At the r²SCAN+SOC level, Cu2ZrYGe2 in P-6m2, No. 187 shows an average DOS within approximately ±0.2 eV of the Fermi level of 0.398 states/eV per atom.

At the HSE06 level, SnLa2MgO6 in R-3, No. 148 (remark: without LO-TO splitting) shows a maximum zone-center phonon frequency (no LO-TO splitting) of 690 cm-1. In the lab, SnLa2MgO6 (P21/c) shows a highest zone-centre phonon of 668.6 cm⁻¹ (powder, Raman).

According to LDA, Sn2ZrS2Se4 in P3m1, No. 156 (+2.4% uniaxial deformation along [0001]) has a strain-induced change in total energy of 0.941 meV atom⁻¹ and a uniaxial stress (+ tensile, − compressive) of 0.692 GPa.

At the SevenNet-0 (machine-learned potential) level, ZrFe4Si3 in P4/mmm, No. 123 shows an enthalpy of formation of -0.5 eV/atom.

At the LDA level, Ga5AlAs4N2 in P3m1 shows a calculated E_gap of 0.0 eV.

According to PBEsol+SOC, NbVO4 in Cmm2, No. 35 has an average DOS within approximately ±0.4 eV of the Fermi level of 0.496 states/eV per atom, a highest spin moment of any atom of 1.659 Bohr magnetons and a maximum absolute m_orb over all atomic sites of 0.052 Bohr magnetons.

According to BEEF-vdW, NbTa2 in I4/mmm, No. 139 has a lowest zone-centre optic mode frequency (negative when imaginary) of 133.6 cm-1.

At the r2SCAN level, CuNiV2 in P4/mmm, No. 123 shows a phonon-limited basal-plane resistivity at 300 K of 17.29 μΩ cm, a phonon contribution to the c-axis resistivity at 300 K of 22.69 μΩ cm, an electron-phonon mass enhancement parameter λ of 0.484 and an electronic mean free path ℓ at 300 K of 4.492 nm.

At the MACE-MPA-0 (machine-learned potential) level, Ba2AlBiO6 in Fm-3m (remark: without LO-TO splitting) shows a maximum zone-center phonon frequency (no LO-TO splitting) of 589 cm-1.

At the HSE06 level, Hf2MoAg in P4/mmm shows a V/N of 19 Å³ per atom.

At the LDA+U level, RuCoPbO6 in P312 shows a calculated E_gap of 0.0 eV.

According to HSE06, TiS in P6_3/mmc, No. 194 (-2.4% (10-10) biaxial strain) has a lowest zone-centre optic mode frequency (negative when imaginary) of 267.2 cm-1.

At the rev-vdW-DF2 level, CdPb2I6 in P-31m, No. 162 shows a hole effective mass (harmonic mean over directions) of 0.696 m₀, a GH of 6.25 GPa, a VRH Young's modulus of 16.39 GPa, a C11 of 28.50 GPa and a C12 of 9.99 GPa.

At the HSE06 level, MoMgSr2O6 in I4/m, No. 87 shows a calculated direct gap Eg,dir of 3.667 eV. When it is measured, the band gap is 2.7 eV (powder, diffuse reflectance).

At the SevenNet-l3i5 (machine-learned potential) level, Na2HOCl in P21/m shows a V/N of 16 Å³ per atom.

At the MS-PBEl level, AuRhNb6 in Pm-3, No. 200 shows a V/N of 17 Å³ per atom.

At the r2SCAN level, NiCoWSi3 in Pmm2, No. 25 shows an a-axis lattice constant of 3.822 Å, a b-axis length of 3.833 Å, a c-axis length of 5.559 Å, a mass per unit volume of 7.865 g cm⁻³, an avg. NN distance rNN of 2.343 Å and an average distance from Co to its 8 nearest neighbors of 2.353 Å.

According to LDA, AlKO2 in P-3m1, No. 164 has an enthalpy of formation of -2.8 eV/atom. In the lab, AlKO2 (Pbca) shows a formation enthalpy of -1141 kJ/mol (298 K).

According to PBEsol, CdTe (+4.5% uniaxial deformation along [110]) has a lowest zone-centre optic mode frequency (negative when imaginary) of 135.0 cm-1.

At the PBEsol level, Nb4Al in C2/m, No. 12 shows an average DOS within approximately ±0.2 eV of the Fermi level of 1.013 states/eV per atom, a GH of 48.51 GPa, a VRH Young's modulus of 132.6 GPa, a VRH Poisson's ratio of 0.367, a polycrystalline longitudinal elastic wave velocity vl of 5.477 km/s and a polycrystalline shear wave velocity of 2.510 km/s.

At the r²SCAN+rVV10 level, NiSr2Si3 in Pmm2, No. 25 shows a calculated E_gap of 0.0 eV.

At the AM05 level, AlGa3AsSb2P in Pm, No. 6 shows an enthalpy of formation of -0.2 eV/atom.

At the MACE-MPA-0 (machine-learned potential) level, AgPdHf2 in P4/mmm, No. 123 shows a K0 of 125 GPa.

According to PBEsol, Cs2PoCl6 in Fm-3m has a hole effective mass (harmonic mean over directions) of 2.227 m₀, a GH of 5.84 GPa, a VRH Young's modulus of 14.77 GPa, a C11 of 16.81 GPa, a C12 of 7.30 GPa and a C44 of 6.70 GPa.